Simulation summary

Within DFT-HSE06, SrS2 [#15] is found to have a theoretical E_gap of 2.5 eV. In experiments on SrS2 (C2/c), the band gap is 2.47 eV (nanostructure, diffuse reflectance). InSb at −2% strain was studied in VASP (mBJ), where its radiative B coefficient equals 0.390 10⁻¹⁰ cm³/s, its log₁₀ C_hhe (direct) equals -25.82 cm⁶/s and its energy offset of the lowest satellite valley (X or L) equals 0.580 eV. Ta7Mo2Bi [#129] was studied in r2SCAN+rVV10, where its average volume per atom equals 19 A^3/atom. Within VASP (PBEsol with hybrid band edges), ZnTe:P ([P] = 10^19.33 cm⁻³, growth temperature 1000 °C, anion share 0.25) is found to have a log10 hole carrier concentration (cm-3) of 19.31, an acceptor depth of 0.0447 eV, a log₁₀ of the concentration of compensating charges in cm⁻³ of 18.01 and a chemical-potential supersaturation of -0.0145 eV. Within DFT-r2SCAN, Sn in Si(001) at +1.3% strain under Cl at Δμ = −0.03 eV is found to have a specific surface energy of 0.406 J/m^2, a distance in Δμ to the closest phase boundary of 0.98 eV and an E_seg of -0.0762 eV. Within r2SCAN+rVV10, the (11-20) face of AgAlSeS [#156] is found to have an ionization potential of 5.8 eV. Within DFT-r2SCAN, NaAl(CO3)(OH)2 [#74] is found to have an average volume per atom of 10 A^3/atom. As measured, it has a volume of 9.84 Å³/atom (diffraction). L21 LuCu2In was studied in DFT-r2SCAN, where its ΔE_f equals -0.3 eV/atom.